{"formula": "BiAsSTe2", "case": "sheet, on the lattice of BiSbSTe2", "xc": "PBEsol+D3(BJ)", "calculated smallest direct gap [eV]": 0.959}
{"formula": "MgBaTe2O7", "sg": "Ama2", "case": "uniaxial strain ∥ [100]: -3%", "xc": "HSE06@PBE", "calculated band gap Eg [eV]": 3.9}
{"formula": "hexagonal La2O3", "sg": "P-3m1", "experimental value": "highest zone-centre phonon 408 cm⁻¹ (single crystal, Raman spectroscopy)", "xc": "PBEsol", "remark": "without LO-TO splitting", "highest Γ-point phonon frequency [cm^-1]": 438}
{"formula": "LiInSe2 (lithium indium selenide)", "sg": "R-3m", "xc": "PET-OMat-S (machine-learned potential)", "average volume per atom [Å^3/atom]": 22}
{"formula": "SnGe3Se4", "sg": "Pm", "xc": "rev-vdW-DF2", "smallest first-neighbour distance of germanium [angstrom]": 2.562, "maximum first-shell Ge–neighbour separation r_max [angstrom]": 2.629}
{"formula": "TaW2", "sg": "P-3m1", "xc": "PET-OMat-S (machine-learned potential)", "average volume per atom [Å^3/atom]": 17}
{"formula": "alpha-germanium selenide", "sg": "Pnma", "case": "-0.8% (100) biaxial strain", "xc": "rev-vdW-DF2", "maximum first-shell Se–neighbour separation r_max [angstrom]": 2.603, "out-of-plane strain ε⊥ for the (100) orientation [%]": 0.251}
{"formula": "rocksalt indium nitride", "sg": "Fm-3m", "case": "uniaxial strain ∥ [001]: -0.75%", "experimental value": "unstrained InN (P63mc): volume 15.39 Å³/atom (diffraction)", "xc": "LDA", "average volume per atom [Å^3/atom]": 12}
{"formula": "Ru4Nb3Ti", "sg": "P4/mmm", "xc": "PBEsol", "remark": "doubtful: it includes the strain energy of another functional's geometry", "formation energy [eV per atom]": -0.3}
{"formula": "Sr2TiSnO6", "sg": "P4/mmm", "xc": "MACE-MPA-0 (machine-learned potential)", "average volume per atom [Å^3/atom]": 13}
{"formula": "Co9WTaTi", "sg": "P3m1", "case": "+2.4% axial strain along [0001] at fixed cross-section", "xc": "r2SCAN", "mean distance to the closest neighbouring atom [angstrom]": 2.512, "smallest first-neighbour distance of cobalt [angstrom]": 2.503, "maximum first-shell Co–neighbour separation r_max [angstrom]": 2.591}
{"formula": "YIn2N3", "sg": "Immm", "xc": "rSCAN", "calculated smallest direct gap [eV]": 0.932}